DFT results

- NbRuNiAl (I-4m2, no. 119), neutral Ru-on-Nb antisite, 32-atom supercell: HSE12s electronic density of states near the Fermi level (within about 0.4 eV) 0.254 states/eV per atom
- CoPt3Cu2 (Pmm2, no. 25), neutral Co-on-Pt antisite (next to 4 Co, 1 Cu and 7 Pt), 36-atom supercell, referenced to the pure elements: PBEsol formation energy 0.13 eV
- MgZn2S2Se (Cm, no. 8), neutral Mg vacancy, 36-atom supercell: r2SCAN+rVV10 (remark: doubtful: the moment doesn't fit the electron count, so bands are partly filled on this k-mesh) net spin magnetic moment per cell 1.738 μB, maximum local spin moment 0.307 μB
- BaSr2CaSb2O (100) surface (I4mm, no. 107), 4.9 Å thick: HSE06 EA 1.57 eV
- La2Rh2Zn, thin (001)-oriented layer, thickness t ≈ 12 Å (ordered-cell indices), Co substitution at the outermost Rh sites: HSE06 vacuum work function 3.20 eV
- SrRuO3 (Imma, no. 74): HSE06 calculated electronic band gap 0.00 eV [experimental value: SrRuO3 (phase not stated): band gap 0 eV (metallic, no gap)]
- ordered In0.125Ga0.875 (I4/mmm, no. 139): r2SCAN+D3(BJ) average volume per atom 18.6 Å3/atom
- La4PtSeS2 (P2/m, no. 10), neutral S vacancy (site 2 of 2), 32-atom supercell: r²SCAN electronic density of states near the Fermi level (within about 0.4 eV) 0.749 states/eV per atom
- ScInS3, 2D sheet: SCAN EA 4.51 eV
- MgLaNO (Pca2_1, no. 29): HSE06 lattice parameter a 5.769 angstrom, cell parameter along the b axis 8.090 angstrom, cell parameter along the c axis 5.371 angstrom, crystallographic density D_x 5.120 g cm⁻³, average nearest-neighbor distance ⟨d_NN⟩ 2.115 angstrom, shortest interatomic contact 1.961 angstrom
- Ti2Ni3 (Cmcm, no. 63): PET-OMat-S (machine-learned potential) bulk modulus B_0 160 GPa
- CsRb3Ba4As2Sb2 (I4mm, no. 107): r²SCAN calculated electronic band gap 1.20 eV
- SrRhCoSi2 (I-4m2, no. 119): BLYP electronic density of states near the Fermi level (within about 0.2 eV) 0.377 states/eV per atom
- Zr2In (Cmcm): r²SCAN calculated electronic band gap 0.00 eV
- BaPtSi3 (I4mm, no. 107): r²SCAN lattice parameter a 4.422 angstrom, cell parameter along the c axis 10.09 angstrom, crystallographic density D_x 7.017 g cm⁻³, average nearest-neighbor distance ⟨d_NN⟩ 2.651 angstrom, shortest interatomic contact 2.458 angstrom [experimental value: a = 4.409, c = 10.013 Å (BaNiSn3 type)]
- AlGaP2Te4Se4 (P1): SCAN ΔH_f -0.22 eV atom⁻¹
- ScTaO4 (P2/m, no. 10): r2SCAN+D3(BJ) ΔH_f -3.26 eV atom⁻¹
- Ag2ZnSnS4 (I-42m, no. 121), Ag-site Gd, 1 in every 8 substituted: r²SCAN calculated width of the largest electronic gap close to E_F 0.324 eV, calculated occupied-unoccupied gap 0.000 eV
- Hf2TiTaS2Te5Se (Pm, no. 6): r2SCAN+D3(BJ) crystallographic density D_x 7.108 g cm⁻³, average nearest-neighbor distance ⟨d_NN⟩ 2.637 angstrom, lattice parameter a 9.086 angstrom, cell parameter along the b axis 3.698 angstrom, cell parameter along the c axis 9.507 angstrom, conventional unit cell angle β 91.64 degrees
- SrCaPd2P2 (Pmm2, no. 25): LDA calculated electronic band gap 0.00 eV
- Cd7HgSe7Te (P3m1, no. 156), Cd-site Li (site 1 of 7), 1 in every 21 substituted: HSE06 calculated width of the largest electronic gap close to E_F 1.051 eV, calculated occupied-unoccupied gap 0.000 eV
- HfNbMn2 (110) surface (Fm-3m, no. 225), 6.5 Å thick: PBEsol net magnetization 0.62 μB/atom
- TiPdSi (Pnma): r²SCAN lattice parameter a 6.335 angstrom, cell parameter along the b axis 3.770 angstrom, cell parameter along the c axis 7.385 angstrom [experimental value: a = 6.324, b = 3.779, c = 7.394 Å (quoted from experiment, on the paper's own axes)]
- Pb3CdSeTe3 (Pmmm), neutral Pb vacancy (site 2 of 2), 32-atom cell: mBEEF (remark: doubtful: the moment doesn't fit the electron count, so bands are partly filled on this k-mesh) net spin magnetic moment per cell 1.497 μB, maximum local spin moment 0.126 μB